Simulation summary

1. TlKS₃ (space group Cmc2₁), +3.38% shear, axes [001] and [010]: HSE06 calculated band gap 1.8 eV
2. Al2Ga2SbAs3 (space group Pmm2): r2SCAN-L calculated band gap 0.8 eV
3. BiLa₂O₂ (space group I4/mmm), biaxially strained by +1.6% in the (001) plane: HSE06 calculated band gap 0.0 eV
4. AlBa₂AsO₆ (space group Fm-3m): GW (G₀W₀@HSE06) calculated band gap 3.3 eV
5. rock-salt MgSe (space group Fm-3m), -3% uniaxial strain along [111]: r²SCAN calculated band gap 2.2 eV; vs experiment: unstrained MgSe (zinc blende, F-43m): band gap = 4.05 eV (300 K)
6. Ga₃InNP₂As (space group Pmm2), biaxially strained by -1.5% in the (001) plane: CAM-B3LYP calculated band gap 3.2 eV
7. ordered MgSe₀.₂₅Te₀.₇₅ (space group I-42m), biaxially strained by -1.6% in the (001) plane: DD-RSH-CAM+SOC calculated band gap 3.4 eV
8. Al₃AuAgSr (space group P6₃/mmc): PBEsol calculated band gap 0.0 eV
9. PtS₆F₂ (space group C2/m): HLE16 calculated band gap 1.8 eV
10. In₂LaCs₃S₆ (space group Cm): HSE06 calculated band gap 2.9 eV
11. VGaO₄ (space group Cmcm): N12 calculated band gap 3.1 eV
12. AlGaB₂N₄ (space group R3m), at a pressure of 6 GPa: LAK calculated band gap 3.6 eV
13. AlCu₃ (space group I4/mmm), lattice fixed to that of Co₃Al: AM05 calculated band gap 0.0 eV
14. Ti₇Sc (space group P-6m2): PBEsol calculated band gap 0.0 eV
15. Re₂NiO₈ (space group P-3m1), biaxially strained by +1% in the (0001) plane: LDA+U calculated band gap 3.6 eV
16. MgGa2GeN4 (space group I-42m): HSE06 calculated band gap 3.4 eV
17. Hf3CO2 (space group Immm), +2% biaxial strain in the (001) plane: HISS+SOC calculated band gap 0.0 eV
18. FeCrTa₂ (space group Fm-3m): TM calculated band gap 0.0 eV
19. Bi₂TlIn (space group I-42d): HSEsol calculated band gap 0.0 eV
20. elpasolite ScLiK₂F₆ (space group Fm-3m): HSE06 calculated band gap 9.4 eV
21. SbInSe₃ (space group P2₁/m), lattice fixed to that of SbInS₃: PBEsol calculated band gap 0.2 eV; vs experiment: unstrained SbInSe3 (Pnma): band gap = 0.92 eV (optical measurement)
22. ScPt2Ga4 (space group R-3m): HSE12s calculated band gap 0.0 eV
23. hexagonal Gd2O3 (space group P-3m1): HSE06 calculated band gap 5.3 eV; vs experiment: Gd2O3 (Ia-3): band gap = 5.4 eV (at an unstated temperature)
24. 2H-WS₂ (space group P6₃/mmc), uniaxial [1-100] strain of -4.5%: HSE06+D3(BJ) calculated band gap 1.6 eV; vs experiment: unstrained WS2 (P63/mmc): band gap = 1.3 eV (approximate)